{"compound": "Hg2Mg2STe2Se", "space_group": "Amm2", "system": "on the lattice of Cd2Mg2STe2Se", "method": "HSE06", "calculated band gap [eV]": 1.18}
{"compound": "CaTi2O4-type magnesium aluminate", "system": "uniaxially strained by +2.25% along [100]", "method": "r2SCAN", "calculated band gap [eV]": 5.99}
{"compound": "monoclinic Se5 V2", "space_group": "P2₁/m, No. 11", "method": "rVV10", "calculated band gap [eV]": 0.00}
{"compound": "delafossite PtCoO₂", "method": "HSE06", "calculated band gap [eV]": 0.00, "measured": "band gap 0 eV (delafossite 3R, metallic, no gap)"}
{"compound": "In2AlGaSbAs3", "space_group": "Cm", "method": "HSEsol+SOC", "calculated band gap [eV]": 0.45}
{"compound": "BeZn3Te4", "space_group": "P-43m", "method": "WC", "calculated band gap [eV]": 1.64}
{"compound": "tetragonal Ag1 Pt1 Sc2", "space_group": "P4/mmm, No. 123", "method": "HSEsol+SOC", "calculated band gap [eV]": 0.00}
{"compound": "monoclinic Hg1 Mg1 Pb2 Te4", "space_group": "P2/m, No. 10", "method": "HSE06", "calculated band gap [eV]": 0.00}
{"compound": "monoclinic O8 S1 Se1 Te2", "space_group": "Cm, No. 8", "system": "+1% (010) biaxial strain", "method": "HLE16", "calculated band gap [eV]": 3.20}
{"compound": "trigonal S1 Se1 Te4 Zr3", "space_group": "P3m1, No. 156", "system": "+2% (0001) biaxial strain, out-of-plane dimension fixed", "method": "LDA", "calculated band gap [eV]": 0.00}
{"compound": "Al5P3As2", "space_group": "Imm2", "system": "at 1 GPa", "method": "TASK", "calculated band gap [eV]": 2.32}
{"compound": "trigonal ordered Mg₀.₂₅Zn₀.₇₅S", "space_group": "P3m1, No. 156", "system": "lattice parameters set to MgCd₃S₄ values", "method": "PBEsol", "calculated band gap [eV]": 1.51, "measured": "Mg0.25Zn0.75S (alloy, P63mc): band gap 3.95 eV (film, 300 K, optical transmission)"}
{"compound": "Rb2HgTe", "space_group": "Fm-3m", "system": "on the lattice of K2HgTe", "method": "DD-PBE0", "calculated band gap [eV]": 2.73}
{"compound": "tetragonal Ag2 Mg1 S4 Si1", "space_group": "I4̄2m, No. 121", "method": "DD-r2SCANH", "calculated band gap [eV]": 3.07}
{"compound": "tetragonal Ca2 La1 Nb1 O6", "space_group": "I4/m, No. 87", "method": "MN12-SX", "calculated band gap [eV]": 4.72}
{"compound": "cubic Ag1 Ca1 Sb1", "space_group": "F4̄3m, No. 216", "method": "TASK", "calculated band gap [eV]": 0.69}